Compound & Symmetry & System & measured & Functional & Remark & Calculated band gap [eV] \\
\hline
(0001) hexagonal diamond elemental silicon surface & - & 9.5 Å film, hydrogen-capped & bulk Si (4-layer polytype, P63/mmc): band gap = 1.2 eV (optical transmission) & HSE06 & - & 1.53 \\
NaYAsBr & R3m & - & - & HSE06@PBE & - & 2.72 \\
(0 0 1) Pd3B surface & Pnma & 4.8 Å film & bulk Pd3B (Pnma): band gap = 0 eV (metallic, no gap) & PBE & - & 0.00 \\
BiSbS3 & Cm & sheet, 3 layers & - & LDA & - & 0.51 \\
(11-20) Ga2SbBi surface & R3m & 6.7 Å film & - & r²SCAN & doubtful: so small a gap may close between the k-points & 0.08 \\
SnGe2SeTe2 & P3m1 & (11-20) surface, 8.5 Å film & - & HSE06@PBE & - & 1.08 \\
Si5C3SnGe & Cm & - & - & PBEsol & - & 0.00 \\
W2CrMoO12 & Pmm2 & - & - & WC & - & 0.91 \\
β-copper monobromide & - & - & CuBr (cubic, F-43m): band gap = 2.94 eV (300 K, direct) & GFN1-xTB (tight binding) & - & 2.21 \\
InGaAlN3 & P2_1 & - & - & GW (G0W0@PBE) & - & 2.89 \\
(11-20) AlInCO surface & P3m1 & 8.7 Å film & - & PW91 & - & 0.15 \\
BN (boron nitride) & P-6m2 & sheet, 3 layers & BN (P-6m2): optical gap = 5.83 eV (film, 1 layer, UV-vis absorption) & PBE0@PBE & - & 6.44 \\
(0 0 1) anatase-type tin(IV) oxide surface & I4_1/amd & 20.8 Å film & bulk SnO2 (rutile, P42/mnm): band gap = 3.8 eV (powder, UV-vis-NIR diffuse reflectance) & PBE & - & 0.00 \\
NiGaS2Br2 & Pmm2 & - & - & r²SCAN & - & 0.00 \\
cubic titanium(II) hydride & - & - & band gap = 0 eV (metallic, no gap) & PBE & - & 0.00 \\
MgO (magnesium monoxide) & - & (001) film, about 10 Å thick, with Ge for the outermost Mg & - & PBEsol & - & 1.88 \\